| formula | symmetry | case | experiment | theory | remark | result |
|---|---|---|---|---|---|---|
| GaAs | I4mm | pressurized to 1.5 GPa | GaAs (F-43m) at ambient pressure: shear modulus 46.6 GPa, Young's modulus 117 GPa | GFN1-xTB (tight binding) | - | modulus of rigidity (Hill average) 25.74 GPa; Hill Young's modulus EH 67.64 GPa |
| KCoHf2F11 | C2/m | - | - | r2SCAN | - | maximum spin magnetic moment on a single atom 2.800 μB |
| GaAlAs2 | P3m1 | - | - | PBE | - | calculated Eg 0.89 eV |
| NbWSSe3 | P3m1 | -1% (0001) biaxial strain | - | r2SCAN+rVV10 | - | density of electronic states g(E) within roughly 0.2 eV on either side of the Fermi level 0.426 states/eV per atom |
| HfZrN2O | Cm | +3% (010) biaxial strain | - | r2SCAN | - | electron band mass 2.05 m_0 |
| Ba2HfZrP4 | P4mm | +2% (001) biaxial strain | - | PBEsol | - | strain perpendicular to the (001) plane -1.107 % |
| InGaAl2O6 | R3 | (10-10)-plane biaxial strain: -3%, cell clamped out of plane | - | PBE | doubtful | hole effective mass (harmonic mean over directions) 1.721 m_0 |
| LiSbBr4 | R-3m | - | - | PET-MAD-S 1.6+D3(BJ) (machine-learned potential) | - | modulus of rigidity (Hill average) 10.68 GPa; Hill Young's modulus EH 28.90 GPa; C11 43.14 GPa; C12 20.39 GPa; C13 29.19 GPa; C33 59.98 GPa |
| S | P3121 | - | S (Fddd): volume 25.78 Å³/atom (diffraction) | r2SCAN+D4 | - | mean atomic volume 25.3 Å^3/atom |
| K2Na2H4SeS3 | Cm | +2.25% shear strain between [100] and [010] | - | r2SCAN | - | electron band mass 0.37 m_0 |
| L12 MnNi3 | Pm-3m | - | volume 11.60 Å³/atom (diffraction) | PBE | - | mean atomic volume 11.3 Å^3/atom |
| rutile HfO2 | P42/mnm | +2.4% uniaxial strain along [100] | unstrained HfO2 (P21/c): volume 11.53 Å³/atom (diffraction) | PET-OMAD-S+D3(BJ) (machine-learned potential) | - | mean atomic volume 12.3 Å^3/atom |
| h-BN | P63/mmc | -0.8% [11-20] uniaxial strain | - | PBEsol | doubtful | hole effective mass (harmonic mean over directions) 0.920 m_0 |
| In3AlN4 | Pm | -0.75% [010] uniaxial strain | - | PBE | - | mean atomic volume 14.4 Å^3/atom |
| AlBAs2 | C2/m | - | - | LDA | - | mean atomic volume 17.6 Å^3/atom |
| Ga2PAs | R3m | - | GaP0.5As0.5 (alloy, F-43m): smallest direct gap 2.04 eV (polycrystal, 1e+17 carriers per cm³, 300 K, electroreflectance) | HSE03 | - | calculated Eg (direct) 1.728 eV |
| Li2TaNbO6 | R-3 | - | - | PBE | - | hole effective mass (harmonic mean over directions) 1.837 m_0; modulus of rigidity (Hill average) 98.14 GPa; Hill Young's modulus EH 239.2 GPa; C11 262.7 GPa; C12 49.05 GPa |
| CsAu3Se2 | P-3m1 | - | - | PBEsol | - | calculated Eg 1.44 eV |
| rutile NbO2 | P42/mnm | pressurized to 3 GPa | - | PBEsol | - | density of electronic states g(E) within roughly 0.2 eV on either side of the Fermi level 0.488 states/eV per atom |
| Mo2GaC MAX phase | P63/mmc | -1.2% (0001) biaxial strain | - | LDA | - | density of electronic states g(E) within roughly 0.2 eV on either side of the Fermi level 0.569 states/eV per atom |
| AgNi4In | P-6m2 | lattice fixed to that of AgCu4In | - | PBEsol | doubtful | density of electronic states g(E) within roughly 0.2 eV on either side of the Fermi level 0.956 states/eV per atom |
| ScInGa2O6 | R3 | (0001)-plane biaxial strain: +1.5%, cell clamped out of plane | - | PBE | - | calculated Eg (direct) 2.774 eV |
| ScAlO3 | C2/m | +1.6% biaxial strain in the (001) plane | unstrained ScAlO3 (Pnma): volume 9.30 Å³/atom (283 K, diffraction) | rigid-ion Morse (force field) | - | mean atomic volume 11.1 Å^3/atom |
| Tl2Ga2S3Te | - | sheet | - | PBE | doubtful | electron affinity χ 5.07 eV |
| Pd8Ge3Si | Pmm2 | at 8 GPa | - | r2SCAN | - | calculated Eg 0.00 eV |
| InGa4As2Sb3 | I-4m2 | - | - | PBEsol | - | lattice parameter a 4.265 Å; c-axis lattice parameter 30.00 Å; theoretical density 5.531 g/cm^3; mean distance to the closest neighbouring atom 2.574 Å; minimum first-shell distance around Ga 2.517 Å; longest Ga bond length in the first coordination shell 2.629 Å |
| BiBPAs | R3m | - | - | r2SCAN | doubtful | average Fermi velocity 5.514 10⁵ m/s |
| B2AlN3 | I-4m2 | - | - | MACE-MPA-0 (machine-learned potential) | - | bulk modulus K 283 GPa |
| orthorhombic ZnGeN2 | - | +1.2% (010) biaxial strain | unstrained ZnGeN2 (Pna21): band gap 3.2 eV | HSE06@PBE | - | calculated Eg (direct) 2.858 eV |
| ZrSSe | - | sheet | - | HSE06 | doubtful | ionization energy 6.21 eV |
| GeSb2Te4 | I-4m2 | pressurized to 0.5 GPa | - | PBEsol | - | calculated Eg 0.00 eV |
| InGa3P4 | R3m | - | - | PBE | - | mean atomic volume 22.2 Å^3/atom |